Calculated properties

L12 Pt3Fe by r²SCAN+rVV10 (remark: in its own antiferromagnetic order) -> magnetization M 0.00 Bohr magnetons per atom; vs observed: Pt3Fe (disordered fcc, Fm-3m): saturation moment per atom = 1 μB (disordered by cold working, low temperature)
Hg3AsS4Br (P6_3mc) by LAK -> formation energy per atom -0.18 eV/atom
CdK3B5O10 (P2_1/c) by HSE06+D3 -> calculated Eg (direct) 5.82 eV
wolframite-type MnMoO4 (P2/c) by PBE+U -> volume 12.0 A^3/atom; vs observed: MnMoO4 (C2/m): volume = 14.23 Å³/atom (diffraction)
antifluorite PbMg2 by PBEsol -> formation energy per atom -0.09 eV/atom; vs observed: formation enthalpy = -12.6 kcal/mol
Fe2BP3O12 (P63/m), on the r2SCAN+U structure by HLE17 -> calculated energy gap 2.14 eV
CsCl-type RuHf by RPBE -> length of lattice vector a 3.269 Å; vs observed: a = 3.233 Å (diffraction)
tetragonal Be12Ti by BLYP -> formation energy per atom -0.14 eV/atom
Ta2K3AsS11 (Cc) by SCAN -> formation energy per atom -0.97 eV/atom
CeSn3 (Pm-3m) by PBEsol -> volume 25.0 A^3/atom; vs observed: volume = 26.14 Å³/atom (diffraction)
RuGa2 (Fddd) by vdW-DF3-opt2 -> volume 14.2 A^3/atom
ErSi2 (P6/mmm) by SCAN -> length of lattice vector a 4.024 Å, c-axis length 3.892 Å; vs observed: a = 3.799, c = 4.089 Å (AlB2 type)
orthorhombic BaBr2 (Pnma) by rVV10 -> volume 34.3 A^3/atom; vs observed: volume = 33.90 Å³/atom (diffraction)
Ni2Mo3O8 (P63mc) by vdW-DF-cx -> formation energy per atom -1.62 eV/atom
Au2Nb (P6/mmm) by revTPSS -> length of lattice vector a 4.623 Å, c-axis length 2.735 Å; vs observed: a = 4.61, c = 2.72 Å (diffraction)
corundum-type Ti2O3 (R-3c) by BLYP -> longitudinal sound velocity 8.45 km/s, transverse elastic wave velocity 4.41 km/s, Debye temp. 664 K; vs observed: longitudinal speed of sound = 8.523 km/s (α-Al2O3 type, 300 K, Hill average of single-crystal constants, ultrasonic pulse), transverse speed of sound = 4.543 km/s (α-Al2O3 type, 296 K, Hill average of single-crystal constants, ultrasonic pulse), Debye temperature = 674 K (calorimetric, specific heat)